According to DFT (LDA), alpha-GeTe (No. 160) has a mean atomic volume of 26.1 Å³/atom. As measured, GeTe (Fm-3m) has a volume of 26.81 Å³/atom (diffraction). According to SevenNet-0 (machine-learned potential), wurtzite SiGe (No. 186) has a mean atomic volume of 22.1 Å³/atom. At the rigid-ion Morse (force field) level, barium zirconium titanium oxide (Ba<sub>3</sub>ZrTi<sub>2</sub>O<sub>9</sub>) (No. 99) (under uniaxial strain of -0.5% in the [001] direction) shows a mean atomic volume of 13.5 Å³/atom. At the GFN1-xTB (tight binding) level, SnSi<sub>2</sub>Ge<sub>3</sub> (No. 156) shows a mean atomic volume of 24.6 Å³/atom. According to PET-OMAD-S (machine-learned potential), ZrSiO4 (Cmmm) has a mean atomic volume of 10.3 Å³/atom. When ZrSiO4 (I41/amd) is measured, the volume is 10.93 Å³/atom (diffraction). According to DFT-PBE, GaAlAsSb (P3m1) has a mean atomic volume of 26.7 Å³/atom. At the PET-OMat-S (machine-learned potential) level, tantalum ruthenium oxide (TaRuO<sub>4</sub>) (No. 65) shows a mean atomic volume of 11.5 Å³/atom. According to DFT-PBEsol, C15 ZrMo2 (Fd-3m) (+1.6% uniaxial strain along [110]) has a mean atomic volume of 17.9 Å³/atom. Experiment gives unstrained ZrMo2 (Fd-3m) a volume of 17.92 Å³/atom (diffraction). According to DFT-PBEsol, strontium hafnium titanium oxide (Sr<sub>2</sub>HfTiO<sub>6</sub>) (No. 123) has a mean atomic volume of 12.8 Å³/atom. According to rVV10, Bi<sub>8</sub>Se<sub>3</sub>S (No. 156) has a mean atomic volume of 32.1 Å³/atom. At the PBE+U level, sodium vanadium oxide (Na<sub>2</sub>V<sub>6</sub>O<sub>15</sub>) (No. 8) shows a mean atomic volume of 13.2 Å³/atom. At the DFT-PBE level, the Ag-Cu-Sn compound Ag<sub>2</sub>CuSn (No. 31) (-2.4% (001) biaxial strain) shows a mean atomic volume of 18.0 Å³/atom. According to PET-OMAD-S (machine-learned potential), LaMg3Si2 (P6/mmm) has a mean atomic volume of 21.5 Å³/atom. According to AM05, Ga<sub>4</sub>P<sub>2</sub>AsSb (No. 111) has a mean atomic volume of 22.8 Å³/atom. According to DFT-PBE, the Au-In-Sn compound Au<sub>4</sub>In<sub>3</sub>Sn (No. 25) (under uniaxial strain of -2.4% in the [001] direction) has a mean atomic volume of 22.0 Å³/atom. At the MACE-MPA-0 (machine-learned potential) level, cubic ZrPbO<sub>3</sub> shows a mean atomic volume of 14.9 Å³/atom. When ZrPbO3 (Pbam) is measured, the volume is 14.27 Å³/atom (100 K, diffraction). According to DFT-PBEsol, gallium aluminum phosphide (GaAl<sub>2</sub>P<sub>3</sub>) (No. 44) has a mean atomic volume of 20.4 Å³/atom. At the PET-OMAD-S (machine-learned potential) level, rubidium nitride (RbN<sub>2</sub>) (No. 139) shows a mean atomic volume of 21.7 Å³/atom. According to DFT-PBE, Mg<sub>4</sub>As<sub>2</sub>BrCl (No. 10) (remark: doubtful: the cell's symmetry or starting geometry may have kept it from a lower structure) has a mean atomic volume of 22.7 Å³/atom. At the MACE-MPA-0 (machine-learned potential) level, Ga2AlInO6 (R3) shows a mean atomic volume of 10.4 Å³/atom. At the DFT-PBEsol level, HfTaC2 (R-3m) shows a mean atomic volume of 11.5 Å³/atom. At the DFT-PBE level, scandium indium aluminum nitride (Sc<sub>2</sub>InAlN<sub>4</sub>) (No. 166) shows a mean atomic volume of 11.2 Å³/atom. At the DFT-r2SCAN level, platinum palladium silicide (PtPdSi<sub>2</sub>) (No. 31) (at 3 gigapascals) shows a mean atomic volume of 14.7 Å³/atom. At the DFT-PBEsol level, magnesium cadmium mercury telluride (Mg<sub>2</sub>Cd<sub>2</sub>HgTe<sub>5</sub>) (No. 160) shows a mean atomic volume of 34.0 Å³/atom. At the SCAN level, wurtzite ZnS (-0.5% (0001) biaxial strain) shows a mean atomic volume of 19.2 Å³/atom. When unstrained ZnS (P63mc) is measured, the volume is 19.81 Å³/atom (diffraction). At the DFT-PBEsol level, In<sub>4</sub>SbP<sub>3</sub> (No. 215) shows a mean atomic volume of 27.5 Å³/atom. According to MACE-MPA-0 (machine-learned potential), Ca<sub>2</sub>SeTe (No. 160) has a mean atomic volume of 40.7 Å³/atom. According to DFT-PBEsol, θ-Al<sub>2</sub>O<sub>3</sub> (No. 12) (-1.6% (001) biaxial strain) has a mean atomic volume of 9.2 Å³/atom. In experiments on unstrained Al2O3 (C2/m), the volume is 9.37 Å³/atom (diffraction). According to DFT-PBE, Al<sub>8</sub>PAs<sub>7</sub> (No. 6) has a mean atomic volume of 23.2 Å³/atom. According to DFT-PBEsol, the Mn-Co compound MnCo<sub>6</sub> (No. 63) (remark: doubtful) has a mean atomic volume of 10.6 Å³/atom. According to PET-OMat-S (machine-learned potential), Zr3Ta3C4 (P-3m1) (at 5 GPa) has a mean atomic volume of 14.3 Å³/atom. According to DFT-PBEsol, Co<sub>5</sub>Ru<sub>2</sub>Ge<sub>2</sub>Si<sub>2</sub> (No. 156) has a mean atomic volume of 12.3 Å³/atom.